{"compound": "palladium lead fluoride (PdPbF₆)", "space_group": "R3̄m", "method": "DFT (PBEsol)", "remark": "doubtful", "direction-averaged hole mass mh (harmonic mean) [m_0]": 2.381}
{"compound": "LaGe2TaO8", "space_group": "I-4m2", "method": "DFT (PBEsol)", "remark": "doubtful", "direction-averaged hole mass mh (harmonic mean) [m_0]": 0.837}
{"compound": "intermetallic Y₄AgCd", "space_group": "P4/mmm", "system": "on the lattice of Y4AgIn", "method": "r2SCAN meta-GGA", "mean nearest-neighbor separation [Å]": 3.192, "average distance from the Cd site to its 12 nearest neighbors [Å]": 3.356}
{"compound": "intermetallic Ba₂CoGa", "space_group": "R3m", "system": "+1% uniaxial strain along [11-20], other dimensions held", "method": "r2SCAN+rVV10", "remark": "doubtful", "Fermi-surface average of vF [10⁵ m/s]": 1.936}
{"compound": "beta-HfMo₂O₈", "space_group": "C2/c", "system": "+2% biaxial strain in the (001) plane", "method": "r2SCAN+rVV10", "atomic volume [Å^3/atom]": 13.1}
{"compound": "NbNiAl", "space_group": "F-43m", "method": "MACE-MPA-0 (machine-learned potential)", "remark": "without LO-TO splitting", "highest Γ-point phonon frequency [cm-1]": 277}
{"compound": "Rb2NaP", "space_group": "P63/mmc", "system": "+1.5% biaxial strain in the (0001) plane", "method": "PET-OMAD-S (machine-learned potential)", "remark": "without LO-TO splitting", "highest Γ-point phonon frequency [cm-1]": 172}
{"compound": "calcium magnesium zinc oxide (Ca₄MgZnO₆)", "space_group": "C2/m", "method": "r2SCAN+D3(BJ)", "remark": "doubtful: it includes the strain energy of another functional's geometry", "ΔHf [eV per atom]": -2.90}
{"compound": "Co2Si", "space_group": "P-62m", "method": "MS2", "remark": "doubtful: it includes the strain energy of another functional's geometry", "ΔHf [eV per atom]": -0.34, "measured": "Co2Si (Pnma): formation enthalpy -115.4 kJ/mol"}
{"compound": "intermetallic LaInGa", "space_group": "P3m1", "method": "PET-MAD-S 1.6 (machine-learned potential)", "ΔHf [eV per atom]": -0.74}
{"compound": "vanadium cobalt germanide (VCoGe)", "space_group": "F4̄3m", "method": "DFT-LDA", "Poisson's ratio (Voigt–Reuss–Hill average)": 0.296, "vL (polycrystal) [km/s]": 6.668, "transverse wave speed cT in a polycrystalline solid [km/s]": 3.587, "ΘD (elastic) [K]": 505.1}
{"compound": "c-Zr₃N₄", "space_group": "I4̄3d", "system": "-2% biaxial strain in the (001) plane", "method": "r2SCAN meta-GGA", "remark": "without LO-TO splitting", "highest Γ-point phonon frequency [cm-1]": 694}
{"compound": "zirconium platinum gallium antimonide (Zr₂Pt₂GaSb)", "space_group": "I4̄2d", "method": "GLLB-SC", "direction-averaged hole mass mh (harmonic mean) [m_0]": 0.491}
{"compound": "scandium vanadium oxide (ScVO₄)", "space_group": "P2/c", "system": "-0.8% uniaxial strain along [010]", "method": "r2SCANh", "computed Eg (direct) [eV]": 3.244, "measured": "unstrained ScVO4 (I41/amd): optical gap 3.49 eV (77 K, lowest band of the luminescence excitation spectrum)"}
{"compound": "α-GeTe", "system": "-0.5% uniaxial strain along [1-100]", "method": "DFT (PBEsol)", "strain energy [meV atom⁻¹]": 0.160, "σ (uniaxial, tension positive) [GPa]": -0.390}
{"compound": "intermetallic RhSn₂", "space_group": "I4/mcm", "system": "+2% biaxial strain in the (001) plane", "method": "HSE06 hybrid DFT", "remark": "doubtful", "strain energy [meV atom⁻¹]": 12.14}
{"compound": "Zr3S5Se", "space_group": "R3", "method": "DFT-LDA", "ΔHf [eV per atom]": -1.63}
{"compound": "intermetallic Nb₅Cr", "space_group": "Cmmm", "method": "r2SCAN meta-GGA", "remark": "without LO-TO splitting", "highest Γ-point phonon frequency [cm-1]": 244}
{"compound": "lanthanum tungsten nitride (LaWN₃)", "space_group": "P2₁/m", "system": "on the lattice of YWN3", "method": "DD-RSH-CAM", "computed Eg (direct) [eV]": 2.390, "measured": "unstrained LaWN3 (R3c): smallest direct gap 2.2 eV (powder)"}
{"compound": "KRhSe2", "space_group": "R3m", "system": "+1.5% biaxial strain in the (0001) plane", "method": "HSE06 hybrid DFT", "lattice strain Δd/d0 of the (0001) planes [%]": -1.141}
{"compound": "gold indium gallium oxide (Au₃In₂GaO₆)", "space_group": "C2/m", "method": "SevenNet-l3i5 (machine-learned potential)", "remark": "without LO-TO splitting", "highest Γ-point phonon frequency [cm-1]": 596}
{"compound": "intermetallic Ca₃Zn₂Ga", "space_group": "P4/mmm", "system": "-1% biaxial strain in the (100) plane", "method": "PET-OMAD-S (machine-learned potential)", "strain energy [meV atom⁻¹]": 0.770, "mean in-plane stress σ∥ (positive = tensile) [GPa]": -0.526}
{"compound": "TaOCl₂Br", "space_group": "C2/m", "method": "rVV10", "minimum optical phonon frequency ω_min at the Γ point (imaginary modes negative) [cm-1]": 34.52}
{"compound": "HfMoGa", "space_group": "Imma", "method": "DFT (PBEsol)", "bulk resistivity at room temperature [uOhm cm]": 28.9}